Calculated properties

Compound	Space group	Functional	Formation energy [eV per atom]	expt.
Al4SnSb2Te	I-42m	HSE06+D3	-0.14	-
Hf3BN2	Cmcm	r2SCAN	-1.56	-
yttrium hafnium nitride YHf5N6	C2/m	r2SCAN	-1.90	-
Ba3Sn2O7	I4/mmm	HSE06	-2.34	-
scheelite-type PbMoO4	-	r2SCAN+rVV10	-2.00	formation enthalpy -1051.9 kJ/mol (wulfenite, 298.15 K)
GeAs3S6	R3	rev-vdW-DF2	-0.13	-
Li3ScBi2 intermetallic	P-3m1	r2SCAN	-0.69	-
platinum bismuth sulfide Pt3Bi2S2	I213	HSEsol	-0.44	-
Ni2Ru intermetallic	Immm	OFR2	0.12	-
magnesium mercury telluride MgHg2Te3	Imm2	r2SCAN	-0.47	-
zirconium iron germanide ZrFe6Ge6	P6/mmm	r2SCAN	-0.21	-
ordered Mg0.25Cd0.75S	Pmn21	r2SCAN+rVV10	-1.00	-
KNiAsO4	R-3	r2SCAN+U	-1.68	-
ordered CuInTe0.5S1.5	C2	r2SCAN	-0.55	-
ordered Hg0.25Cd0.75O	Pmn21	r2SCAN	-0.94	-
V2Si2O7	Fd-3m	HSE06	-2.77	-
indium titanium selenide InTi3Se6	Cm	r2SCAN+rVV10	-1.17	-
wurtzstannite Cu2ZnSnS4	-	r2SCAN	-0.57	Cu2ZnSnS4 (I-4): formation enthalpy -468 kJ/mol (at 298 K, by reaction calorimetry from simple sulphides)
potassium scandium telluride K2Sc3Te6	C2/m	r2SCAN+rVV10	-1.37	-
MnGaSnO5	Pnnm	r2SCAN+U	-1.88	-
Ag2BeSiTe4	I-4	r2SCAN+rVV10	-0.17	-
NOCl	P21/c	optB86b-vdW	-0.14	-
NdFe4Co intermetallic	P-6m2	r2SCAN	0.02	-
bcc Ta	-	r2SCAN	0.00	-
LN-type ZnTiO3	-	r2SCAN+rVV10	-2.69	ZnTiO3 (R-3): formation enthalpy -309.1 kcal/mol (298 K)
LaCd2	P6/mmm	r2SCAN	-0.42	-
zinc beryllium selenide Zn3BeSe4	P-43m	HSE06	-0.87	-
Sn2As2Te5	Cm	r2SCAN+rVV10	-0.10	-
cesium zinc fluoride Cs2Zn3F8	Cmmm	r2SCAN	-2.69	-
lanthanum molybdenum oxide LaMo2O6	P21	r2SCAN+U	-2.53	-
NaCl-type BaO	-	PBE0	-2.59	formation enthalpy -558.2 kJ/mol, or -2.893 eV/atom (298 K)
rubidium nitride RbN3	P4/mmm	r2SCANh	-0.13	RbN3 (I4/mcm): formation enthalpy -0.4184 kJ/mol (298 K, tabulated standard enthalpy of formation)